Calculated properties

r2SCAN+U+rVV10 predicts that monoclinic SrMnI$_{4}$ in C2/m, No. 12 has a net magnetization of 0.0 Bohr magnetons per atom.

r2SCAN gives yttrium ruthenate pyrochlore a net magnetization of 0.0 Bohr magnetons per atom.

r2SCAN+U gives Ba5Mo2O10 in Cc a net magnetization of 0.0 Bohr magnetons per atom.

r2SCAN gives tetragonal GaIrO$_{4}$ in I4$_{1}$md, No. 109 a net magnetization of 0.0 Bohr magnetons per atom.

r2SCAN gives hexagonal EuAuAs in P6$_{3}$/mmc, No. 194 a net magnetization of 2.3 Bohr magnetons per atom. Measurements on it find a saturation moment per atom of 2.167 μB (in a saturating field, in the basal plane, 2 K, magnetisation isotherm).

r2SCAN+rVV10 predicts that NiTeF2 in P2/c has a net magnetization of 0.5 Bohr magnetons per atom.

r2SCAN gives hexagonal NiNb$_{4}$S$_{8}$ in P6$_{3}$/mmc, No. 194 a net magnetization of 0.1 Bohr magnetons per atom.

r2SCAN predicts that triclinic Eu$_{2}$Cu(SO$_{4}$)$_{2}$(TeO$_{3}$)$_{2}$ in P$\bar{1}$, No. 2 has a net magnetization of 0.6 Bohr magnetons per atom.

r2SCAN gives monoclinic Cr$_{5}$Se$_{8}$ in C2/m, No. 12 a net magnetization of 1.1 Bohr magnetons per atom.

r2SCAN predicts that BaMnAsF in P4/nmm has a net magnetization of 0.0 Bohr magnetons per atom.

r2SCAN+U predicts that rhombohedral chromium(III) fluoride in R$\bar{3}$c, No. 167 has a net magnetization of 0.0 Bohr magnetons per atom.

r2SCAN+rVV10 gives hexagonal CsScCl$_{3}$ in P6$_{3}$/mmc, No. 194 a net magnetization of 0.0 Bohr magnetons per atom.